| Crystal | Space group | Functional | Volume per atom at 300 K (SCPH, PBEsol-corrected ML potential) [Å³ per atom] | Degree of anharmonicity σ at 300 K from SCPH, as relaxed with a machine-learning potential corrected to PBEsol | measured |
|---|---|---|---|---|---|
| DyBi2O4I | P4/mmm, No. 123 | self-consistent phonons (a learned potential corrected by PBEsol, on DFT's structure as the potential relaxed it when warm) | 18.22 | 0.28 | volume 18.23 Å³/atom (diffraction) |